Simulation summary

DFT (r2SCAN) predicts that LiBa3N (space group C2/m, #12) (without spin polarization) has a density of 3.52 g/cm³, a cohesive energy of 2.87 eV/atom and a states at Fermi level of 0.732 per eV per atom.
DFT (r2SCAN) gives the (331) Mg8Pt4B surface (space group Fd-3m, #227) a surface energy of 1.23 J/m2.
r2SCAN+rVV10 gives TeS4O14 (space group P2_1/c, #14) a depth of the self-trapped hole's level of 3.10 eV and a hole self-trapping energy of 1.389 eV.
DFT (r2SCAN) gives Zn3BeSe4 (space group I-42m) a density of 5.10 g/cm³ and a cohesive energy of 3.15 eV/atom.
DFT (r2SCAN) predicts that BaSi7P10 (space group P1, #1) has an energy of formation of -0.37 eV/atom.
r2SCAN+rVV10 predicts that fcc copper has a bulk modulus of 171 GPa. When it is measured, the bulk modulus is 137 GPa.
r2SCAN+rVV10 predicts that NiIn15Sb8P8 (space group C2, #5) has a volume of 28.9 Å³/atom.
DFT (r2SCAN) predicts that strontium cerate (space group Pnma, #62) has an energy of formation of -3.43 eV/atom. Experiment gives it a formation enthalpy of -1687 kJ/mol (298.15 K, solution calorimetry in HCl + KI).